compound & symmetry & theory & result & lab value \\
\hline
MgGeS$_{3}$ & C2/m, monoclinic & r²SCAN+rVV10 shifted to the HSE06 gap & refractive index at long wavelengths 2.29; electronic permittivity 5.24; refractive index at 589 nm 2.40; birefringence at long wavelengths 0.020; birefringence at 589 nm 0.029; Abbe number 15 & - \\
Na$_{2}$ScCrF$_{8}$ & Cmmm, orthorhombic & r²SCAN+U shifted to the HSE06 gap & refractive index at long wavelengths 1.45; electronic permittivity 2.09; refractive index at 589 nm 1.46; birefringence at long wavelengths 0.075; birefringence at 589 nm 0.078; Abbe number 73 & - \\
pyrochlore La$_{2}$Ti$_{2}$O$_{7}$ & - & r²SCAN shifted to the HSE06 gap & refractive index at long wavelengths 2.22; electronic permittivity 4.94; refractive index at 589 nm 2.30; Abbe number 22; onset of direct absorption at 1 per μm 4.45 eV; computed onset above band gap 0.02 eV & - \\
KTlSb2O4 & C2 & r²SCAN shifted to the HSE06 gap & refractive index at long wavelengths 2.06; electronic permittivity 4.24; refractive index at 589 nm 2.15; birefringence at long wavelengths 0.176; birefringence at 589 nm 0.208; Abbe number 15 & - \\
PdPaBr6 & C2/m & r²SCAN+rVV10 shifted to the HSE06 gap & refractive index at long wavelengths 2.32; electronic permittivity 5.37; birefringence at long wavelengths 0.531; birefringence at 589 nm 0.788; onset of direct absorption at 1 per μm 1.94 eV; computed onset above band gap 0.02 eV & - \\
(NH$_{4}$)$_{2}$CuBr$_{4}$·2H$_{2}$O & P4$_{2}$/mnm, tetragonal & r²SCAN+rVV10 shifted to the HSE06 gap & refractive index at long wavelengths 1.76; electronic permittivity 3.09; refractive index at 589 nm 1.81; birefringence at long wavelengths 0.060; birefringence at 589 nm 0.078; Abbe number 15 & refractive index 1.77 (powder, at 589 nm, in the basal plane, grain immersion in white light) \\
K2SrPa2O7 & I4/mmm & r²SCAN shifted to the HSE06 gap+SOC & refractive index at long wavelengths 1.83; electronic permittivity 3.33; refractive index at 589 nm 1.86; birefringence at long wavelengths 0.054; birefringence at 589 nm 0.055; Abbe number 40 & - \\
C$_{4}$H$_{14}$ClErO$_{9}$ & C2/c, monoclinic & r²SCAN+rVV10 shifted to the HSE06 gap & refractive index at long wavelengths 1.58; electronic permittivity 2.48; refractive index at 589 nm 1.59; birefringence at long wavelengths 0.094; birefringence at 589 nm 0.099; Abbe number 63 & - \\
TlMgPuO6 & P42nm & r²SCAN shifted to the HSE06 gap & refractive index at long wavelengths 2.38; electronic permittivity 5.68; refractive index at 589 nm 2.59; birefringence at long wavelengths 0.080; birefringence at 589 nm 0.074; onset of direct absorption at 1 per μm 2.48 eV & - \\
Pb$_{2}$CdPuO$_{6}$ & C2/m, monoclinic & r²SCAN shifted to the HSE06 gap & refractive index at long wavelengths 2.32; electronic permittivity 5.38; refractive index at 589 nm 2.45; birefringence at long wavelengths 0.107; birefringence at 589 nm 0.115; onset of direct absorption at 1 per μm 2.52 eV & - \\
La$_{5}$Si$_{3}$O$_{13}$ & P6$_{3}$/m, hexagonal & r²SCAN shifted to the HSE06 gap & refractive index at long wavelengths 2.42; electronic permittivity 5.84; refractive index at 589 nm 1.62; birefringence at long wavelengths 0.051; birefringence at 589 nm 0.009; onset of direct absorption at 1 per μm 0.85 eV & - \\
Sr$_{2}$PdMoO$_{6}$ & C2/m, monoclinic & r²SCAN shifted to the HSE06 gap & refractive index at long wavelengths 2.37; electronic permittivity 5.63; refractive index at 589 nm 2.54; birefringence at long wavelengths 0.237; birefringence at 589 nm 0.316; onset of direct absorption at 1 per μm 2.95 eV & - \\
RbTl$_{2}$CdCl$_{5}$ & Immm, orthorhombic & r²SCAN+rVV10 shifted to the HSE06 gap & refractive index at long wavelengths 1.87; electronic permittivity 3.50; refractive index at 589 nm 1.92; birefringence at long wavelengths 0.072; birefringence at 589 nm 0.083; Abbe number 24 & - \\
CsTlRhF$_{6}$ & P312, trigonal & r²SCAN shifted to the HSE06 gap & refractive index at long wavelengths 2.86; electronic permittivity 8.17; birefringence at long wavelengths 1.657; birefringence at 589 nm 1.171; onset of direct absorption at 1 per μm 0.97 eV; computed onset above band gap 0.00 eV & - \\
K$_{2}$VCl$_{4}$F$_{2}$ & C2/m, monoclinic & r²SCAN+U shifted to the HSE06 gap & refractive index at long wavelengths 1.76; electronic permittivity 3.11; refractive index at 589 nm 1.82; birefringence at long wavelengths 0.100; birefringence at 589 nm 0.123; Abbe number 16 & - \\
Ag$_{2}$Co$_{3}$F$_{8}$ & C2/m, monoclinic & r²SCAN+U shifted to the HSE06 gap & refractive index at long wavelengths 1.60; electronic permittivity 2.55; refractive index at 589 nm 1.62; birefringence at long wavelengths 0.030; birefringence at 589 nm 0.032; Abbe number 40 & - \\
CaGa$_{2}$Br$_{6}$ & R3, rhombohedral & r²SCAN+rVV10 shifted to the HSE06 gap & refractive index at long wavelengths 1.90; electronic permittivity 3.62; refractive index at 589 nm 1.96; birefringence at long wavelengths 0.040; birefringence at 589 nm 0.029; Abbe number 22 & - \\
Rb4Re6S13 & C2/c & r²SCAN+rVV10 shifted to the HSE06 gap & refractive index at long wavelengths 2.64; electronic permittivity 6.96; refractive index at 589 nm 2.92; birefringence at long wavelengths 0.107; birefringence at 589 nm 0.175; onset of direct absorption at 1 per μm 2.38 eV & - \\
Cu2CrSe4 & I-42m & r²SCAN+rVV10 shifted to the HSE06 gap & refractive index at long wavelengths 3.39; electronic permittivity 11.5; refractive index at 589 nm 3.49; birefringence at long wavelengths 0.236; birefringence at 589 nm 0.626; onset of direct absorption at 1 per μm 1.16 eV & - \\
Dy2Se3 & Pnma & r²SCAN shifted to the HSE06 gap & refractive index at long wavelengths 2.87; electronic permittivity 8.24; refractive index at 589 nm 3.26; birefringence at long wavelengths 0.081; birefringence at 589 nm 0.145; onset of direct absorption at 1 per μm 1.68 eV & - \\
Sr$_{3}$VN$_{3}$ & Cmcm, orthorhombic & r²SCAN shifted to the HSE06 gap & refractive index at long wavelengths 2.51; electronic permittivity 6.31; refractive index at 589 nm 3.16; birefringence at long wavelengths 0.428; birefringence at 589 nm 1.580; onset of direct absorption at 1 per μm 2.23 eV & - \\
KCa$_{2}$YBr$_{8}$ & P2/m, monoclinic & r²SCAN+rVV10 shifted to the HSE06 gap & refractive index at long wavelengths 1.77; electronic permittivity 3.14; refractive index at 589 nm 1.81; birefringence at long wavelengths 0.027; birefringence at 589 nm 0.029; Abbe number 31 & - \\
TlMn$_{2}$Br$_{6}$ & P$\bar{3}$1m, trigonal & r²SCAN+U+rVV10 shifted to the HSE06 gap & refractive index at long wavelengths 2.77; electronic permittivity 7.68; refractive index at 589 nm 1.66; birefringence at long wavelengths 0.133; birefringence at 589 nm 0.279; onset of direct absorption at 1 per μm 0.83 eV & - \\
Rb$_{2}$PdBr$_{3}$F & Amm2, orthorhombic & r²SCAN+rVV10 shifted to the HSE06 gap & refractive index at long wavelengths 1.81; electronic permittivity 3.27; refractive index at 589 nm 1.87; birefringence at long wavelengths 0.291; birefringence at 589 nm 0.362; onset of direct absorption at 1 per μm 3.24 eV & - \\
Bi$_{2}$MgHfO$_{6}$ & R3, rhombohedral & r²SCAN shifted to the HSE06 gap & refractive index at long wavelengths 2.25; electronic permittivity 5.06; refractive index at 589 nm 2.33; birefringence at long wavelengths 0.042; birefringence at 589 nm 0.053; Abbe number 22 & - \\
Rb3IO5 & Cmcm & r²SCAN shifted to the HSE06 gap & refractive index at long wavelengths 1.68; electronic permittivity 2.81; refractive index at 589 nm 1.70; birefringence at long wavelengths 0.021; birefringence at 589 nm 0.024; Abbe number 42 & - \\
(NH$_{4}$)$_{3}$(HSO$_{4}$)(SO$_{4}$) & C2, monoclinic & r²SCAN+rVV10 shifted to the HSE06 gap & refractive index at long wavelengths 1.54; electronic permittivity 2.36; refractive index at 589 nm 1.54; birefringence at long wavelengths 0.016; birefringence at 589 nm 0.016; Abbe number 86 & (NH4)3(HSO4)(SO4) (letovicite, C2/c): refractive index 1.526 (single crystal, at 589 nm, single listed index) \\
C$_{14}$H$_{13}$N$_{3}$O$_{3}$S & P2$_{1}$, monoclinic & r²SCAN+rVV10 shifted to the HSE06 gap & refractive index at long wavelengths 1.78; electronic permittivity 3.18; refractive index at 589 nm 1.83; birefringence at long wavelengths 0.188; birefringence at 589 nm 0.204; Abbe number 24 & - \\
LiAg2US4 & P2/m & r²SCAN shifted to the HSE06 gap & refractive index at long wavelengths 2.96; electronic permittivity 8.78; refractive index at 589 nm 3.60; birefringence at long wavelengths 0.438; birefringence at 589 nm 0.800; onset of direct absorption at 1 per μm 1.15 eV & - \\
BaErCuS3 & Cmcm & r²SCAN shifted to the HSE06 gap & refractive index at long wavelengths 2.41; electronic permittivity 5.80; refractive index at 589 nm 2.54; birefringence at long wavelengths 0.071; birefringence at 589 nm 0.080; onset of direct absorption at 1 per μm 2.75 eV & - \\
C$_{8}$H$_{14}$ClN$_{3}$O$_{4}$ & P$\bar{1}$, triclinic & r²SCAN+rVV10 shifted to the HSE06 gap & refractive index at long wavelengths 1.64; electronic permittivity 2.70; refractive index at 589 nm 1.67; birefringence at long wavelengths 0.194; birefringence at 589 nm 0.213; Abbe number 41 & - \\
NaP$_{2}$S$_{6}$Y & P-1 & r²SCAN shifted to the HSE06 gap & refractive index at long wavelengths 2.28; electronic permittivity 5.21; refractive index at 589 nm 2.38; birefringence at long wavelengths 0.204; birefringence at 589 nm 0.227; Abbe number 17 & - \\